First-principles data

Mg2CaI6 [C2/m] by rVV10 -> computed band gap E_g 3.14 eV
Al6P2AsSb3 [P3m1], on the lattice of Ga6P2AsSb3 by GW (G₀W₀@r²SCAN) -> computed band gap E_g 1.19 eV
Sr2Ge3Al5 [P-4m2] by HISS -> computed band gap E_g 0.00 eV
TiRh2Al3 [P4/mmm], +1.5% biaxial strain in the (001) plane by r²SCAN -> computed band gap E_g 0.00 eV
B19 TiPt [Pmma], -2% biaxial strain in the (001) plane by DFT-LDA -> computed band gap E_g 0.00 eV
Zn6S4SeTe [P3m1] by r²SCAN -> computed band gap E_g 0.69 eV
Rb2Sc2F4Br3Cl [I4mm], -4.5% biaxial strain in the (001) plane, other dimensions held by HSE -> computed band gap E_g 5.22 eV
WP2 [Immm], on the lattice of TaP2 by HSEsol -> computed band gap E_g 0.00 eV; vs experiment: unstrained WP2 (Cmc21): band gap = 0 eV (a metal, no gap)
Cu8Co [I4/mmm], on the lattice of Cu8Al by GGA-PBEsol -> computed band gap E_g 0.00 eV
Co4Ni [Immm], +1.2% biaxial strain in the (100) plane by DFT-LDA -> computed band gap E_g 0.00 eV
Y2InBiO7 [Ama2] by r²SCAN -> computed band gap E_g 1.93 eV
Cs2MgBrClI2 [Immm] by HSE -> computed band gap E_g 4.39 eV
Mg6AlSn [P4/mmm] by HSE -> computed band gap E_g 0.00 eV
ordered Mg0.5Cd0.5Se0.5Te0.5 [R3m], at 1 GPa by HSE -> computed band gap E_g 1.84 eV
NaCuHgSnSe4 [I-4], +2.4% biaxial strain in the (110) plane, other dimensions held by HSE -> computed band gap E_g 0.84 eV
WNi2 [Immm], -2% biaxial strain in the (001) plane by GGA-PBEsol -> computed band gap E_g 0.00 eV
MoCo [Pmma] by HISS -> computed band gap E_g 0.00 eV
WMoVCrC2 [P4mm] by HSE -> computed band gap E_g 0.00 eV
MgTi4InN2 [P-6m2] by GGA-PBEsol -> computed band gap E_g 0.00 eV
LiPbP [P4/nmm] by HSE -> computed band gap E_g 0.54 eV
Cs2SnCl2I2 [I4/mmm] by HSE -> computed band gap E_g 2.09 eV; vs experiment: optical gap = 2.62 eV (powder, diffuse reflectance)
AlPt2Zn2Ga2 [R-3m], on the lattice of MgPt2Zn2Ga2 by GGA-PBEsol -> computed band gap E_g 0.00 eV
Sr2CdP2 [Cmc21] by DD-r²SCANH+SOC -> computed band gap E_g 1.91 eV
MgPbZnSnTe4 [P2/m], on the lattice of MgPbCdSnTe4 by r²SCAN -> computed band gap E_g 0.00 eV
Ge2S3Se [Pm] by rVV10 -> computed band gap E_g 0.00 eV
CdIn2GeN4 [I-42m], on the lattice of ZnIn2GeN4 by HSE -> computed band gap E_g 1.53 eV
Be4ZnCdSe6 [P1] by HSE -> computed band gap E_g 3.48 eV
Al7As4Sb3 [R3m], on the lattice of Al7P4Sb3 by r²SCAN -> computed band gap E_g 0.80 eV; vs experiment: Al7As4Sb3 (alloy, F-43m): band gap = 1.64 eV (film, photocurrent spectrum)
ordered Mg0.5Zn0.5Cl [C2/m] by DFT-LDA -> computed band gap E_g 1.09 eV
BiSbIn2O6 [Pmn21], +2% uniaxial strain along [001], other dimensions held by r²SCAN -> computed band gap E_g 2.38 eV
Nb2Ni4Al3Ge3 [I4/mmm], at 10 GPa by HSE -> computed band gap E_g 0.00 eV
CaPbCl4 [P4/mmm] by DD-RSH-CAM+SOC -> computed band gap E_g 4.92 eV